First-principles data

Within DD-r2SCANH, monoclinic O$_{8}$PbSiSn$_{2}$ (space group C2/m, monoclinic) (in the Sn$_{2}$GeSiO$_{8}$ lattice) is found to have a computed smallest direct gap of 4.262 eV.
Within HSE06+D3(BJ), Si2STeSe2 (space group Cm) is found to have a computed smallest direct gap of 2.341 eV.
tetragonal KP$_{2}$Ta (space group I-42d, tetragonal) was studied in evGW0@r2SCAN, where its computed smallest direct gap equals 1.621 eV.
monoclinic BaCaSe$_{4}$Sr$_{2}$ (space group P2/m, monoclinic) ([100] axis strained by -3%, remaining dimensions unchanged) was studied in AM05, where its computed smallest direct gap equals 1.854 eV.
Within HSE06, tetragonal BO$_{4}$V (space group I4$_{1}$/amd, tetragonal) (in the BTaO$_{4}$ lattice) is found to have a computed smallest direct gap of 2.008 eV.
monoclinic Ba$_{2}$Br$_{2}$CN$_{2}$ (space group C2/m, monoclinic) ((001) in-plane biaxial strain of -0.5%) was studied in DD-RSH-CAM+SOC, where its computed smallest direct gap equals 6.627 eV.
Within PBEsol0+SOC, rhombohedral Hg$_{2}$Pb$_{2}$Te$_{7}$Zn$_{3}$ (space group R3m, rhombohedral) (in the Cd$_{2}$Hg$_{2}$Zn$_{3}$Te$_{7}$ lattice) is found to have a computed smallest direct gap of 1.711 eV.
hexagonal AgO$_{2}$Sc (space group P6$_{3}$/mmc, hexagonal) was studied in GW (G₀W₀@r2SCAN), where its computed smallest direct gap equals 4.206 eV.
rhombohedral As$_{2}$GaIn$_{4}$P$_{3}$ (space group R3m, rhombohedral) ([11-20] axis strained uniaxially by +1.5%) was studied in HSE06, where its computed smallest direct gap equals 0.629 eV.
monoclinic AlAuCs$_{2}$H$_{6}$ (space group Cm, monoclinic) (in the Cs$_{2}$AuGaH$_{6}$ lattice) was studied in rMS-RPBEl, where its computed smallest direct gap equals 4.013 eV.
tetragonal InNaO$_{4}$Si (space group I-4, tetragonal) was studied in SCAN0, where its computed smallest direct gap equals 5.894 eV.
Within MN12-SX, monoclinic PRuSe (space group P2$_{1}$/c, monoclinic) ((001) in-plane biaxial strain of +2.25%) is found to have a computed smallest direct gap of 1.508 eV.
rhombohedral F$_{6}$HgNi (space group R-3, rhombohedral) was studied in HSE06, where its computed smallest direct gap equals 3.355 eV.
Within evGW@r2SCAN, trigonal MgO$_{6}$Zn$_{5}$ (space group P3m1, trigonal) is found to have a computed smallest direct gap of 3.710 eV.
Within r2SCAN, tetragonal GeS$_{4}$Zn$_{2}$ (space group I-42m, tetragonal) is found to have a computed smallest direct gap of 2.947 eV.
Tl3In2I5 (space group C2/m) was studied in r2SCAN, where its computed smallest direct gap equals 1.931 eV.
Experimentally, unstrained O4VY (I41/amd) has a band gap of 3.78 eV (optical absorption). Within HSEsol, tetragonal O$_{4}$VY (space group I4$_{1}$/amd, tetragonal) ([001] axis strained by +1.5%, remaining dimensions unchanged) is found to have a computed smallest direct gap of 4.322 eV.
trigonal O$_{6}$SbTeTl (space group P312, trigonal) ((0001) in-plane biaxial strain of +1%) was studied in LMBJ, where its computed smallest direct gap equals 2.771 eV.
Within HSE03, AgScSe2 (space group R-3m) is found to have a computed smallest direct gap of 2.041 eV.
tetragonal CdCu$_{2}$GeTe$_{4}$ (space group I-42m, tetragonal) was studied in GW (G₀W₀@HSE06), where its computed smallest direct gap equals 0.658 eV.
Experiment gives unstrained CuO2Sc (3-layer polytype, R-3m) an optical gap of 3.88 eV (powder, UV-vis absorption spectra). Within HSE06, 2H-CuO$_{2}$Sc ([0001] axis strained uniaxially by +2%) is found to have a computed smallest direct gap of 3.725 eV.
Within revPBE0, tetragonal BMg$_{3}$N$_{3}$ (space group P4/mmm, tetragonal) is found to have a computed smallest direct gap of 2.261 eV.
Within r2SCAN+D3(BJ)-ATM, monoclinic K$_{2}$Li$_{2}$Se$_{4}$Ti (space group C2/m, monoclinic) is found to have a computed smallest direct gap of 0.439 eV.
monoclinic As$_{6}$Mg$_{4}$SbV (space group Cm, monoclinic) (in the Mg$_{4}$VPAs$_{6}$ lattice) was studied in mBJ, where its computed smallest direct gap equals 0.508 eV.